[r2SCAN+rVV10] Hf2Pt2Se3S5, 2D sheet: ionization potential = 5.96 eV
[PBE+D3(BJ)] W2Mo2SSe7 (space group Cm), +1.5% biaxial strain in the (100) plane: directional harmonic mean hole mass ⟨1/mh*⟩⁻¹ = 0.788 mₑ, strain energy = 6.208 meV atom⁻¹, half-trace of the in-plane stress tensor (compression negative) = 3.322 GPa
[WC] PbSnTe2 (space group P4/mmm) (remark: doubtful: the gap is so narrow that the bands may be crossed or inverted): calculated minimum vertical band gap = 0.039 eV
[LDA] Te (space group Pm-3m), +1.12% shear strain between [100] and [001]: density of states within about 0.2 eV of the Fermi energy = 0.535 states/eV per atom, average Fermi velocity = 16.28 10⁵ m/s, strain energy = -0.015 meV atom⁻¹, tangential stress = 0.013 GPa
[BLYP] Ta4HfNbC2N4 (space group P3m1) (remark: doubtful: it includes the strain energy of another functional's geometry): formation energy from the elements = -0.98 eV atom⁻¹
[PBEsol] BaFe2HfO6 (space group R3), -2.4% biaxial strain in the (0001) plane (remark: doubtful): conduction-band effective mass = 5.44 mₑ
[PBE+D3(BJ)] ordered Ge0.75Si0.25O2 (space group R-3), +1.6% uniaxial strain along [1-100]: directional harmonic mean hole mass ⟨1/mh*⟩⁻¹ = 0.837 mₑ
[r2SCAN+D3(BJ)] YNbSe2Te2 (space group P-6m2), on the lattice of InNbSe2Te2: density of states within about 0.2 eV of the Fermi energy = 1.091 states/eV per atom
[PET-OMAD-S (machine-learned potential)] YTaO4 (space group C2/c): total energy with respect to the Pmn21-ordered phase = 53.07 meV atom⁻¹
[r2SCAN] S (space group Cmmm): average volume per atom = 17.0 Å³/atom; vs expt.: S (Fddd): volume = 25.76 Å³/atom (298 K, diffraction)
[SevenNet-l3i5 (machine-learned potential)] CaCuOSe (space group Pmmm): formation energy from the elements = -1.03 eV atom⁻¹
[PET-OMat-S (machine-learned potential)] GeHf3O8 (space group C2): VRH shear modulus G = 15.81 GPa, Young's modulus (Voigt–Reuss–Hill average) = 44.57 GPa, Poisson's ratio (Hill) = 0.409, vL (polycrystal) = 5.310 km s⁻¹, polycrystalline shear wave velocity = 2.082 km s⁻¹, ΘD (elastic) = 231.6 K
[LDA] ordered Cd0.5Hg0.5Se (space group P-4m2), -1.5% biaxial strain in the (001) plane: average volume per atom = 28.1 Å³/atom
[MACE-MPA-0 (machine-learned potential)] CoRu (space group Pm-3m): formation energy from the elements = 0.33 eV atom⁻¹
[PBE+D3(BJ)] CuBi2ScSe5 (space group P3m1): mass per unit volume = 6.847 g cm⁻³, average nearest-neighbor distance ⟨dNN⟩ = 2.689 angstrom, lattice parameter a = 4.042 angstrom, c lattice constant = 15.79 angstrom, average distance from the Sc site to its 6 nearest neighbors = 2.749 angstrom
[LDA] AlB3N3As (space group P3m1), at 4 GPa: calculated E_gap = 0.00 eV